First-principles data

* TiMo3As8 [Pm]: LDA (remark: doubtful: it includes the strain energy of another functional's geometry) enthalpy of formation -0.26 eV/atom
* K₂SrPbGe₂O₇ [No. 143]: r²SCAN computed band-gap energy 3.75 eV
* LaIr₂In₂ [No. 139]: r²SCAN enthalpy of formation -0.39 eV/atom
* ordered Mg₀.₂Cd₀.₈S₀.₈Te₀.₂ [No. 160], ε_[0001] = +2.4%, uniaxial: r²SCAN ΔE vs. the undeformed cell 3.115 meV per atom, uniaxial normal stress (compression negative) 1.596 GPa
* Sc₄WMn₅ [No. 123]: PBEsol enthalpy of formation 0.09 eV/atom
* La₃Pt₃Bi₄ [No. 220], +2% (001) biaxial strain: PET-OMAD-S (machine-learned potential) ΔE vs. the undeformed cell 6.416 meV per atom, average in-plane normal stress (+ tensile, − compressive) 1.935 GPa
* WCo₂Ni [No. 123], ε_[001] = -1.2%, uniaxial: SevenNet-0 (machine-learned potential) ΔE vs. the undeformed cell 0.852 meV per atom, uniaxial normal stress (compression negative) -1.922 GPa
* Pt₄Zr₄CN [No. 12], using the Hf₄Zr₄CN cell parameters: HSE06 N(E) within ~0.2 eV of EF 0.508 states/eV per atom
* ZrHg₂Sb [No. 119], -0.8% (001) biaxial strain: r2SCAN+SOC N(E) within ~0.2 eV of EF 0.487 states/eV per atom, mean Fermi speed 4.544 10⁵ m/s
* ordered Cd₀.₂₅Hg₀.₂₅Zn₀.₅S [No. 40]: HSE06 computed band-gap energy 1.93 eV
* TaHf₂SSe₅ [No. 8]: rev-vdW-DF2 enthalpy of formation -1.20 eV/atom
* CuCo₄Ni₃ [No. 12]: PBEsol enthalpy of formation 0.05 eV/atom
* 36H-SiC, under +2.25% shear between [0001] and [112̄0]: DD-RSH-CAM computed min. direct gap 4.069 eV [experiment: unstrained SiC (cubic, F-43m): smallest direct gap 6.0 eV (300 K)]
* ordered Si₂.₅Sn₁.₅C [No. 8], at 10 GPa: OFR2 N(E) within ~0.2 eV of EF 0.184 states/eV per atom
* In2Al4As3P3 [P3m1]: PBEsol enthalpy of formation -0.38 eV/atom
* K3NbO2SeS [Cmc21]: PBEsol electron effective mass m* 1.10 mₑ
* La₂ScAlO₆ [No. 87]: r²SCAN cell volume per atom 12.0 Å³/atom
* CuPS₃ [No. 136], at 2 GPa: PBEsol (remark: doubtful: the result may have an error that comes from the set-up or the analysis) electron effective mass m* 1.66 mₑ
* Sn₃GeSi₈ [No. 8], ε_[001] = -1.5%, uniaxial: r²SCAN longest Sn bond length in the first coordination shell 2.722 angstrom, average lateral strain 0.277 %
* Zr2CoSi2 [Immm]: RPA@r2SCAN enthalpy of formation -0.84 eV/atom
* Fe [No. 225]: PBEsol (remark: doubtful) highest spin moment of any atom 0.414 Bohr magnetons [experiment: Fe (γ, Fm-3m): ordered moment 0.7 μB (for Fe, neutron diffraction)]
* AgPtCuAl5 [P4mm]: r²SCAN (remark: doubtful: two programs disagree under PBEsol) refractive index at a wavelength of 193 nm 0.966
* Ba₂CoCuN₂ [No. 47]: PET-OMat-S (machine-learned potential) Hill-averaged shear modulus GH 35.28 GPa, VRH-averaged elastic modulus E 92.87 GPa, highest Γ-point phonon frequency of the simulation cell 701.8 1/cm, polycrystalline Poisson's ratio ν (Hill average) 0.316, speed of sound (longitudinal, polycrystalline) 4.654 km/s, polycrystalline shear wave velocity 2.414 km/s
* ordered SrSn₀.₇₅Si₀.₂₅ [No. 25], ε_[001] = -1.5%, uniaxial: r²SCAN cell length a 4.443 angstrom, lattice parameter b 5.049 angstrom, cell length c 11.72 angstrom, mass per unit volume 4.640 g cm⁻³, average nearest-neighbor distance 3.109 angstrom, smallest first-neighbour distance of silicon 2.779 angstrom
* Ge3Si2C [P3m1], +2% biaxial strain in the (10-10) plane, other dimensions held: PBEsol N(E) within ~0.4 eV of EF 0.166 states/eV per atom, ΔE vs. the undeformed cell 9.900 meV per atom, average in-plane normal stress (+ tensile, − compressive) 4.277 GPa
* CuO₂F [No. 20]: PBEsol+DMFT largest persistent d-electron local moment in the paramagnet 0.111 Bohr magnetons, largest instantaneous d-shell moment m_inst 0.917 Bohr magnetons, effective mass enhancement 1.498
* GeSn3S7Te [P3m1], on the lattice of HfSn3S7Te: r2SCAN+rVV10 average nearest-neighbor distance 2.589 angstrom, Ge-site bond length averaged over the 6 nearest neighbours 2.505 angstrom
* SiO2 [I41/amd], -0.5% uniaxial strain along [100]: r²SCAN (remark: without LO-TO splitting) highest phonon wavenumber at q = 0 (without LO–TO splitting) 1260 1/cm [experiment: unstrained SiO2 (P42/mnm): highest zone-centre phonon 966.2 cm⁻¹ (Raman)]
* Kr [No. 225], at 4 GPa: LDA computed band-gap energy 7.19 eV [experiment: Kr (solid, Fm-3m) at ambient pressure: band gap 11.61 eV]
* Ni₇Ag [No. 225], using the Cu₇Ag cell parameters: HSE06 computed band-gap energy 0.00 eV
* TaSe2 [Fmm2], +2% biaxial strain in the (010) plane: HSE06+D3(BJ) computed band-gap energy 0.00 eV [experiment: unstrained TaSe2 (P63/mmc): band gap 0 eV (a metal, no gap)]
* MnFePtCo [No. 44], uniaxial [100] strain of -3.6%, laterally clamped: HSE12s (remark: doubtful: it relaxed to a cell whose proportions differ from the given one's by over 8%) magnetic moment 0.00 μ_B/atom